{"compound": "orthorhombic iron monoantimonide", "space_group": "Cmcm", "system": "under biaxial strain of +0.5% in the (001) plane", "experiment": "unstrained FeSb (hexagonal, P63/mmc): density 8.05 g/cm³ (X-ray diffraction)", "method": "PBEsol", "lattice constant a [Å]": 3.985, "unit cell dimension b [Å]": 6.846, "lattice constant c [Å]": 4.960, "ρ [g/cm³]": 8.718, "mean nearest-neighbour distance [Å]": 2.542, "shortest Fe–X distance (X in the first shell) [Å]": 2.480}
{"compound": "tetragonal MnFePtNi5", "space_group": "P4/mmm", "method": "PBEsol", "lattice constant a [Å]": 3.593, "lattice constant c [Å]": 7.112, "ρ [g/cm³]": 10.84, "mean nearest-neighbour distance [Å]": 2.506, "shortest Ni–X distance (X in the first shell) [Å]": 2.494, "maximum distance from Ni to its first-shell neighbors [Å]": 2.561}
{"compound": "trigonal ZrSnSSe3", "space_group": "P3m1", "method": "PBE+D3(BJ)", "lattice constant a [Å]": 3.759, "lattice constant c [Å]": 11.98, "ρ [g/cm³]": 5.424, "mean nearest-neighbour distance [Å]": 2.661, "shortest Se–X distance (X in the first shell) [Å]": 2.707, "maximum distance from Se to its first-shell neighbors [Å]": 2.709}
{"compound": "monoclinic ordered Ga0.4Al0.6Sb", "space_group": "Cm", "system": "under biaxial strain of -4.5% in the (001) plane", "method": "PBE", "lattice constant a [Å]": 13.94, "unit cell dimension b [Å]": 4.210, "lattice constant c [Å]": 10.86, "ρ [g/cm³]": 4.835, "mean nearest-neighbour distance [Å]": 2.628, "shortest Sb–X distance (X in the first shell) [Å]": 2.621}
{"compound": "CsTiSSe", "space_group": "Pmm2", "method": "LDA", "lattice constant a [Å]": 3.914, "unit cell dimension b [Å]": 4.077, "lattice constant c [Å]": 7.796, "ρ [g/cm³]": 3.895, "mean nearest-neighbour distance [Å]": 2.570}
{"compound": "GaAl5N6", "space_group": "R3", "method": "PBE", "lattice constant a [Å]": 5.442, "lattice constant c [Å]": 15.18, "ρ [g/cm³]": 3.693, "mean nearest-neighbour distance [Å]": 1.906}
{"compound": "rhombohedral MgZn2O3", "space_group": "R3", "method": "PBEsol", "lattice constant a [Å]": 5.633, "lattice constant c [Å]": 15.53, "ρ [g/cm³]": 4.740, "mean nearest-neighbour distance [Å]": 1.971, "shortest Mg–X distance (X in the first shell) [Å]": 1.964, "maximum distance from Mg to its first-shell neighbors [Å]": 1.984}
{"compound": "trigonal BaMg2Bi2", "space_group": "P-3m1", "system": "under biaxial strain of +1.5% in the (0001) plane", "experiment": "unstrained BaMg2Bi2 (Al2CaSi2 type, P-3m1): density 5.95 g/cm³ (X-ray density); unstrained BaMg2Bi2 (P-3m1): a = 4.86, c = 8.22 Å (diffraction)", "method": "PBE", "lattice constant a [Å]": 4.993, "lattice constant c [Å]": 8.248, "ρ [g/cm³]": 5.631, "mean nearest-neighbour distance [Å]": 3.102, "shortest Ba–X distance (X in the first shell) [Å]": 3.611, "maximum distance from Ba to its first-shell neighbors [Å]": 3.611}
{"compound": "rhombohedral iron sesquioxide", "space_group": "R-3c", "system": "under uniaxial strain of +0.5% in the [1-100] direction", "experiment": "unstrained Fe2O3 (R-3c): a = 5.034, c = 13.744 Å (powder XRD); unstrained Fe2O3 (haematite, R-3c): density 5.2 g/cm³", "method": "PBE", "lattice constant a [Å]": 4.784, "lattice constant c [Å]": 13.31, "ρ [g/cm³]": 6.063, "mean nearest-neighbour distance [Å]": 1.892, "shortest Fe–X distance (X in the first shell) [Å]": 1.890, "maximum distance from Fe to its first-shell neighbors [Å]": 1.964}
{"compound": "TlGaSeTe", "space_group": "P3m1", "system": "-3.6% biaxial strain in the (0001) plane", "method": "PBE+D3(BJ)", "lattice constant a [Å]": 3.947, "lattice constant c [Å]": 16.98, "ρ [g/cm³]": 6.968, "mean nearest-neighbour distance [Å]": 2.642, "(0001) out-of-plane strain [%]": 2.389}
{"compound": "rhombohedral AsSbSTe2", "space_group": "R3m", "system": "P = 4 GPa", "method": "PBE+D3(BJ)", "lattice constant a [Å]": 3.943, "lattice constant c [Å]": 27.39, "ρ [g/cm³]": 6.538, "mean nearest-neighbour distance [Å]": 2.785, "shortest Sb–X distance (X in the first shell) [Å]": 2.796, "maximum distance from Sb to its first-shell neighbors [Å]": 2.925}
{"compound": "orthorhombic ordered Ge0.5Si0.5O2", "space_group": "Cmmm", "system": "under biaxial strain of +1% in the (001) plane", "method": "PBEsol", "lattice constant a [Å]": 6.122, "unit cell dimension b [Å]": 6.190, "lattice constant c [Å]": 2.770, "ρ [g/cm³]": 5.212, "mean nearest-neighbour distance [Å]": 1.815, "shortest Si–X distance (X in the first shell) [Å]": 1.797}